{"compound": "LuSeCl", "space_group": "Pmmn", "method": "LDA", "energy of formation [eV/atom]": -2.08}
{"compound": "MgCd₄O₅", "space_group": "I4/m", "method": "HSE06", "energy of formation [eV/atom]": -1.37}
{"compound": "CrMoB₄", "space_group": "P6/mmm", "method": "RPA@PBEsol", "remark": "doubtful: it includes the strain energy of another functional's geometry", "energy of formation [eV/atom]": -0.28}
{"compound": "In₇P₅As₂", "space_group": "I4̄m2", "method": "MS-PBEl", "remark": "doubtful: it includes the strain energy of another functional's geometry", "energy of formation [eV/atom]": -0.22}
{"compound": "C₃H₅Br₅NNb", "space_group": "Pna2₁", "method": "PET-MAD-S 1.6+D3(BJ) (machine-learned potential)", "energy of formation [eV/atom]": -0.56}
{"compound": "HfCrN", "space_group": "P4/nmm", "method": "BEEF-vdW", "energy of formation [eV/atom]": -1.07}
{"compound": "Ti₃Pd₃Si₂Ge", "space_group": "P6̄", "method": "PBEsol", "energy of formation [eV/atom]": -0.85}
{"compound": "In2TiSe3", "space_group": "P21/m", "method": "r²SCAN+rVV10", "energy of formation [eV/atom]": -0.81}
{"compound": "SbGaO3", "space_group": "Pnma", "method": "LDA", "remark": "doubtful: it includes the strain energy of another functional's geometry", "energy of formation [eV/atom]": -1.73}
{"compound": "BaSrCa₂Zn₄Ge₄", "space_group": "C2/m", "method": "BEEF-vdW", "remark": "doubtful: it includes the strain energy of another functional's geometry", "energy of formation [eV/atom]": -0.51}
{"compound": "FeB-type manganese monoboride", "space_group": "Pnma", "method": "LDA", "remark": "doubtful: it includes the strain energy of another functional's geometry", "energy of formation [eV/atom]": -0.12, "lab value": "formation enthalpy -75.31 kJ/mol (298 K)"}
{"compound": "K₄HgP₂", "space_group": "R3̄m", "method": "LDA", "remark": "doubtful: it includes the strain energy of another functional's geometry", "energy of formation [eV/atom]": -0.40}
{"compound": "In₄BP₅", "space_group": "I4̄m2", "method": "PBEsol", "energy of formation [eV/atom]": -0.01}
{"compound": "BaAuGa", "space_group": "Pnma", "method": "PBEsol", "energy of formation [eV/atom]": -0.60}
{"compound": "AuAgNi₂In", "space_group": "R3m", "method": "OFR2", "energy of formation [eV/atom]": 0.22}
{"compound": "Mg₄Nb₂O₉", "space_group": "P321", "system": "50% unlike-species pairs, P321 ordering", "method": "PBEsol", "energy of formation [eV/atom]": -2.69, "lab value": "Mg4Nb2O9 (P-3c1): formation enthalpy -4424 kJ/mol (powder, DSC heat of reaction of MgO with Nb2O5)"}
{"compound": "Ba₃CaPb₂O₈", "space_group": "P3̄m1", "method": "PBEsol", "energy of formation [eV/atom]": -1.96}
{"compound": "MgSc₂GeO₆", "space_group": "P6̄m2", "method": "SevenNet-0 (machine-learned potential)", "energy of formation [eV/atom]": -2.73}
{"compound": "Y₃O₂", "space_group": "R3̄m", "method": "LDA", "remark": "doubtful: it includes the strain energy of another functional's geometry", "energy of formation [eV/atom]": -2.57}
{"compound": "MgSc3Ru6Ni2", "space_group": "R3m", "method": "r²SCAN", "energy of formation [eV/atom]": -0.33}
{"compound": "CuSi", "space_group": "Immm", "method": "r²SCAN", "energy of formation [eV/atom]": 0.08}
{"compound": "lithium peroxide (LiO)", "space_group": "Fm3̄m", "method": "SevenNet-l3i5 (machine-learned potential)", "energy of formation [eV/atom]": -1.01, "lab value": "Li2O2 (P63/mmc): formation enthalpy -633 kJ/mol (298 K)"}
{"compound": "zinc blende SiSn", "method": "r²SCAN", "energy of formation [eV/atom]": 0.15}
{"compound": "HfTiNi₂Cu₂In₂", "space_group": "I4̄", "method": "r²SCAN", "energy of formation [eV/atom]": -0.19}